Compound, Space group, System, Functional, Result, observed
SiGe, P3m1, -, Tersoff (force field), mean atomic volume 21.3 A^3/atom, -
I4PbSn, #166, -, rev-vdW-DF2, hole eff. mass (directional harmonic avg.) 0.848 m0, -
aluminum trichloride (AlCl3), #12, under biaxial strain of -1.2% in the (001) plane, PBE+D3(BJ), unit-cell parameter a 5.870 Å; b 10.16 Å; unit-cell parameter c 6.205 Å; ρ 2.515 g/cm3; average nearest-neighbor distance 2.322 Å; minimum first-shell distance around Cl 2.322 Å, "AlCl3 (C2/m): a = 5.914, b = 10.234, c = 6.148 Å (diffraction structure refinement, on the paper's own axes); unstrained AlCl3 (C2/m): density 2.44 g/cm³ (given as relative density)"
ordered Mg0.25Zn0.75O, #156, under biaxial strain of -1% in the (0001) plane, HSE06@PBE, calculated minimum direct energy gap 2.881 eV, "Mg0.25Zn0.75O (alloy, wurtzite, P63mc): band gap 3.8 eV (film, 300 K, optical absorption)"
indium(III) phosphide (InP), -, -, PBE, mean atomic volume 26.5 A^3/atom, volume 25.41 Å³/atom (diffraction)
Bi2GeSb2Te7, #156, "(0001) biaxial strain, ε∥ = +1.5%, ε⊥ = 0", rev-vdW-DF2, average nearest-neighbor distance 3.076 Å; minimum first-shell distance around Sb 3.051 Å; maximum distance from Sb to its first-shell neighbors 3.222 Å, -
C2Co3Mg2Pt3, #115, -, r2SCAN, magnetic moment 0.50 μB per atom, -
hafnium diselenide (HfSe2), #14, under biaxial strain of -2% in the (100) plane, PBE, calculated band gap Eg 0.61 eV, "unstrained HfSe2 (phase not stated): band gap 1.13 eV (indirect, bulk)"
NbSe5Ta, #6, -, MACE-MPA-0 (machine-learned potential), lowest optical phonon frequency at Γ (imaginary shown as negative) -35.44 cm-1, -
AlCGaO, #156, pressurized to 15 GPa, PBEsol, unit-cell parameter a 3.212 Å; unit-cell parameter c 4.907 Å; ρ 4.723 g/cm3; average nearest-neighbor distance 1.871 Å; minimum first-shell distance around Al 1.880 Å; maximum distance from Al to its first-shell neighbors 1.902 Å, -
defect pyrochlore AgO3Ta, -, -, LDA, ΔHf -2.16 eV atom⁻¹, -
LuO3Sc, #164, -, SevenNet-0 (machine-learned potential), ΔHf -3.54 eV atom⁻¹, -
NbO8ScSi2, #119, under biaxial strain of +3.6% in the (001) plane, HSE06, calculated band gap Eg 4.12 eV, -
Ge4NiPd2Pt, #6, under biaxial strain of -2.4% in the (001) plane, PBEsol, calculated band gap Eg 0.00 eV, -
GeSi13, #160, under biaxial strain of +3.6% in the (0001) plane, PBEsol, unit-cell parameter a 3.991 Å; unit-cell parameter c 65.04 Å; ρ 2.431 g/cm3; average nearest-neighbor distance 2.363 Å; minimum first-shell distance around Ge 2.407 Å; maximum distance from Ge to its first-shell neighbors 2.431 Å, -
LiSbS2, C2/c, -, WC, ΔHf -0.74 eV atom⁻¹, -